In the lab, ZnSiO3 (R-3) shows a density of 5.253 g/cm³ (ilmenite, X-ray density, powder X-ray diffraction) and a = 4.746, c = 13.757 Å (ilmenite). ilmenite-type zinc metasilicate was studied in PBE, where its D_calc equals 5.026 g/cm3, its average nearest-neighbour interatomic distance equals 1.834 Å, its a-axis length equals 4.808 Å, its lattice constant c equals 14.01 Å and its shortest interatomic distance involving Zn equals 1.998 Å. palladium monosilicide (PdSi) (space group #198) was studied in PBE, where its density of states within about 0.2 eV of the Fermi energy equals 0.319 states/eV per atom. B2 iron monoaluminide was studied in RPBE, where its magnetic moment equals 0.37 μ_B/atom. Within LDA, Na4IrO4 (space group #87) (-3.6% [110] uniaxial strain, lateral dimensions fixed) is found to have a calculated band gap Eg of 0.00 eV. In experiments on ZrSi (phase not stated), the formation enthalpy is -155 kJ/mol (298 K). Within rSCAN, β-zirconium monosilicide (space group #63) (remark: doubtful: it includes the strain energy of another functional's geometry) is found to have a formation enthalpy of -1.00 eV atom⁻¹. In the lab, unstrained Mn3GaN (Pm-3m) shows a volume of 11.85 Å³/atom (diffraction). manganese gallium nitride (Mn3GaN) (space group #221) ((001) plane strained biaxially by +0.5%) was studied in MACE-MPA-0 (machine-learned potential), where its average volume per atom equals 11.1 Å³ per atom. Within MACE-MPA-0 (machine-learned potential), Ba2ZrNbO6 (space group P4/mmm) (+2% uniaxial strain along [100], other dimensions held) is found to have an energy relative to the unstrained structure of 4.893 meV/atom and a stress along the uniaxial loading direction (positive for tension) of 5.082 GPa. Within PBE+D3, Ga3As2Sb (space group #119) (using the Al3As2Sb cell parameters) is found to have a calculated band gap Eg of 0.00 eV. Within PBE0, HfZrI4Cl4 (space group #3) is found to have a calculated direct band gap of 3.564 eV. Experimentally, PbTiO3 (P4mm) at ambient pressure has a density of 7.9 g/cm³ (single crystal). Within PBE, lead(II) titanate (PbTiO3) (space group #140) (pressure: 4 GPa) is found to have an a-axis length of 5.563 Å, a lattice constant c of 7.898 Å, a D_calc of 8.235 g/cm3, an average nearest-neighbour interatomic distance of 2.116 Å, a shortest O–neighbor distance in the first coordination shell of 1.972 Å and a maximum distance from O to its first-shell neighbors of 1.975 Å. Within WC, Pb2FeNbO6 (space group #123) (remark: doubtful: it includes the strain energy of another functional's geometry) is found to have a formation enthalpy of -1.73 eV atom⁻¹. Within PBE, YInGa2O6 (space group #8) (uniaxial [100] strain of -1.2%) is found to have a maximum distance from Ga to its first-shell neighbors of 2.181 Å and a mean transverse normal strain of 0.339 %. K3Ta2NbO9 (space group #123) was studied in SevenNet-l3i5 (machine-learned potential), where its minimum optical phonon frequency ω_min at the Γ point (imaginary modes negative) equals -170.0 1/cm. HfNbTi2O8 (space group #47) was studied in PBEsol, where its average volume per atom equals 11.2 Å³ per atom. PbSn2C3 (space group P3m1) (-2% uniaxial strain along [0001]) was studied in GW (G0W0@PBE), where its calculated direct band gap equals 0.366 eV. tetragonal YOCl (space group P4/nmm) (-1.5% biaxial strain in the (001) plane) was studied in PBEsol, where its energy relative to the unstrained structure equals 3.246 meV/atom and its mean in-plane stress (negative in compression) equals -2.077 GPa. Sc2YAlO6 (space group #187) was studied in HSE06, where its calculated band gap Eg equals 5.11 eV. Ge7Si (space group P3m1) was studied in GFN1-xTB (tight binding) (remark: doubtful: so small a gap may close between the k-points), where its calculated band gap Eg equals 0.10 eV. Within PBE, Ag3Cu3Sn2 (space group #25) ((001) plane strained biaxially by -1%) is found to have a density of states within about 0.2 eV of the Fermi energy of 0.277 states/eV per atom. Within LDA, Ru2PtNi (space group #156) (remark: doubtful: it includes the strain energy of another functional's geometry) is found to have a formation enthalpy of 0.08 eV atom⁻¹. Within PBEsol, Ba2ZrSnO6 (space group #123) ((100) plane strained biaxially by +1.5%) is found to have a lattice constant c of 8.403 Å, a D_calc of 6.539 g/cm3, an average nearest-neighbour interatomic distance of 2.255 Å, a shortest O–neighbor distance in the first coordination shell of 2.070 Å, a maximum distance from O to its first-shell neighbors of 2.119 Å and a strain perpendicular to the (100) plane of -0.807 %. In the lab, W0.5Mo0.5S2 (alloy, 2H, P63/mmc) at ambient pressure shows a smallest direct gap of 1.94 eV (80 K, reflectance spectroscopy). ordered W0.5Mo0.5S2 (space group #187) (pressure: 0.5 GPa) was studied in HSE06@PBE, where its calculated direct band gap equals 2.175 eV. Within LDA, NbZr3Si4 (space group Pmmm) (on the lattice of NbTi3Si4) is found to have a density of states within about 0.2 eV of the Fermi energy of 0.500 states/eV per atom. Within LDA, MoSeTe (space group #187) ((0001) plane strained biaxially by +1.5%) is found to have an energy relative to the unstrained structure of 5.950 meV/atom and a mean in-plane stress (negative in compression) of 2.798 GPa.